## Rb2Ca2SbBi [#99]
r²SCAN+D4 results
volume: 41.6 Å³ per atom

## Be2Cd2SSe3 [#156]
hybrid DFT (HSE06) results
calculated band gap: 2.10 eV

## AlB2-type TiB2 [P6/mmm]
DFT-PBEsol results
remark: doubtful
Drude plasma energy (mean over directions): 3.588 eV
Drude plasma energy (along c): 3.365 eV

## Pt3V [#221], -1.5% uniaxial strain along [001]
GAM results
remark: doubtful
mean Fermi velocity: 2.209 10⁵ m/s

## HfYLa2 [#47]
rev-vdW-DF2 results
formation energy: 0.16 eV per atom

## Ir2Mn [#65], +1.2% uniaxial strain along [010]
r²SCAN+rVV10 results
magnetic moment: 0.92 μB per atom

## MgSnF6 [Fm-3m]
PBEsol+D3(BJ)-ATM results
remark: without LO-TO splitting
highest zone-center phonon: 647 cm⁻¹

## LaCo2Ga2B [P4/mmm], +3.38% shear strain between [100] and [001]
PET-OMat-S (machine-learned potential) results
remark: without LO-TO splitting
highest zone-center phonon: 528 cm⁻¹

## SnCdSiO5 [#15], -0.8% uniaxial strain along [001]
DFT (r2SCAN) results
calculated band gap: 3.11 eV

## La2AsSe [#166]
OFR2 results
volume: 28.1 Å³ per atom

## RbAu3Te2 [P-3m1]
DFT-PBEsol results
bulk modulus: 14 GPa

## A15 Mo3Ge [#223]
DFT (r2SCAN) results
Poisson's ratio (Hill average): 0.284
longitudinal speed of sound in a polycrystal: 6.527 km/s
transverse speed of sound in a polycrystal: 3.585 km/s
elastic Debye temperature: 481.9 K
measured: Debye temperature = 510 K (polycrystal, calorimetric, low-temperature specific heat)

## ZrAs2O6F2 [#164], at 2 GPa
HSE06+D3 results
calculated smallest direct gap: 5.787 eV

## Sc2KRbS4 [#187]
WC results
formation energy: -1.81 eV per atom

## AuBaP [#194]
DFT-PBEsol results
remark: doubtful
Drude plasma energy (mean over directions): 1.643 eV
Drude plasma energy (in the basal plane): 1.856 eV
Drude plasma energy (along c): 1.100 eV

## BaAlSiN3 [P21]
HSEsol results
lowest optical phonon at the zone centre (negative if imaginary): 113.7 cm⁻¹

## LiVTe2 [P63/mmc]
B1WC results
calculated smallest direct gap: 1.118 eV

## SnNaH [#11]
DFT (r2SCAN) results
volume: 21.6 Å³ per atom

## Al3P2As [Imm2], +1% biaxial strain in the (100) plane
PET-MAD-S 1.6+D3(BJ) (machine-learned potential) results
volume: 21.3 Å³ per atom

## CdScLaMg [#44]
hybrid DFT (HSE06) results
calculated band gap: 0.00 eV

## AlWTi [#63]
hybrid DFT (HSE06) results
calculated band gap: 0.00 eV

## NiSrTeO6 [#149]
SevenNet-0+D3(BJ) (machine-learned potential) results
elastic constant C44: 34.84 GPa
Poisson's ratio (Hill average): 0.331
longitudinal speed of sound in a polycrystal: 5.124 km/s
transverse speed of sound in a polycrystal: 2.577 km/s
elastic Debye temperature: 362.6 K

## BaSrTe2 [P4/mmm], -2% uniaxial strain along [001]
M06 results
calculated band gap: 2.95 eV

## V5Mo3 [P4/mmm], on the lattice of Ta5Mo3
HSEsol+SOC results
density of states within about 0.2 eV of the Fermi level: 1.114 states/eV per atom

## GaCuLa2 [#25]
DFT (LDA) results
density of states within about 0.2 eV of the Fermi level: 0.733 states/eV per atom
mean Fermi velocity: 2.972 10⁵ m/s

## Ga5N2As2Sb [#160]
DFT-PBEsol results
remark: without LO-TO splitting
highest zone-center phonon: 583 cm⁻¹

## MnPdO2 [#166]
hybrid DFT (HSE06) results
remark: without LO-TO splitting
highest zone-center phonon: 589 cm⁻¹

## W3NbCN3 [#156]
PET-OMat-S (machine-learned potential) results
elastic constant C44: 114.8 GPa
Poisson's ratio (Hill average): 0.295
longitudinal speed of sound in a polycrystal: 6.422 km/s
transverse speed of sound in a polycrystal: 3.462 km/s
elastic Debye temperature: 523.0 K

## TaAlRu3 [Cmcm]
OFR2 results
formation energy: -0.39 eV per atom

## PtCo2Mn [#123]
HISS results
remark: without LO-TO splitting
highest zone-center phonon: 265 cm⁻¹

## GaAlB2N4 [Amm2], -2.25% biaxial strain in the (001) plane, other dimensions held
PET-OMat-S (machine-learned potential) results
remark: without LO-TO splitting
highest zone-center phonon: 961 cm⁻¹

## SrBaLi2P2 [#164]
N12 results
remark: doubtful
mean electronic relative permittivity: 8.888
long-wavelength refractive index (mean over directions): 2.981